First-principles data

At the DFT (PBEsol) level, NiCu₂ [I4/mmm] shows a volume of 11.0 Å^3/atom. At the DFT (PBEsol) level, an ultrathin sheet of B₂PN shows an ionization potential (IP) of 4.85 eV. According to PBE+U, Cu₄V₃MnO₈ [R-3m] has a magnetic moment per atom of 0.10 μ_B/atom. According to PET-OMAD-S (machine-learned potential), cuprite (Cu₂O) (at 3 GPa) has a volume of 12.3 Å^3/atom. As measured, Cu2O (Pn-3m) at ambient pressure has a volume of 12.96 Å³/atom (diffraction). At the DFT (PBEsol) level, LaPt3Ga2 [P6/mmm] (+3% biaxial strain in the (0001) plane) shows an average DOS within approximately ±0.2 eV of the Fermi level of 0.400 states/eV per atom, a strain-induced change in total energy of 26.00 meV per atom and a mean biaxial stress (tension positive) of 7.293 GPa. At the PET-MAD-S 1.6 (machine-learned potential) level, ordered W₀.₂₅Mo₀.₇₅ [Pmma] (uniaxial strain ε = +3.6% along [001]) shows a volume of 16.1 Å^3/atom. At the MACE-MPA-0 (machine-learned potential) level, Co₂Cu [P-3m1] shows a volume of 11.3 Å^3/atom. According to DFT (PBE), CoPt₂Si₆ [Immm] has a volume of 15.1 Å^3/atom. According to rev-vdW-DF2, Pb3AsPO8 [R3m] (remark: doubtful) has a directional harmonic mean hole mass ⟨1/m_h*⟩⁻¹ of 1.775 m₀. At the r²SCAN+SOC level, AsAlNSb [P3m1] (remark: doubtful) shows an average DOS within approximately ±0.2 eV of the Fermi level of 0.060 states/eV per atom. At the DFT (PBE) level, Hf₂MoTi₂N₅ [Imm2] (lattice fixed to that of Hf₂ZrTi₂N₅) shows an average nearest-neighbor distance of 2.202 Å and a mean Mo-site bond distance (CN = 6) of 2.241 Å. At the DFT (PBEsol) level, HgFeAl4O8 [F-43m] shows a computed bandgap of 0.00 eV.